Simulation summary

Experimentally, MgSeO3 (phase not stated) has a formation enthalpy of -899.75 kJ/mol (298 K). r2SCAN+rVV10 predicts that magnesium selenite (P21/m, no. 11) has a formation energy per atom of -1.78 eV per atom. r2SCAN predicts that Cr4NbC3 (R-3m, no. 166) has a net magnetization of 0.00 μ_B/atom. r2SCAN+DMFT at 600 K with a fixed double counting predicts that MnTiSi2 (Pbam, no. 55) (double counting: fixed, bands: r2scan, kelvin: 600) has a magnetic-ion PDOS normalized to the total DOS at the poorer DMFT gap edge (0 when the gap is absent or determined by a wide band) of 0.00 %. When BiFeO3 (R3c) is measured, the volume is 12.36 Å³/atom (296 K, diffraction). r2SCAN+U+rVV10 predicts that rhombohedral bismuth iron oxide has a cell volume per atom of 12.3 Å³ per atom.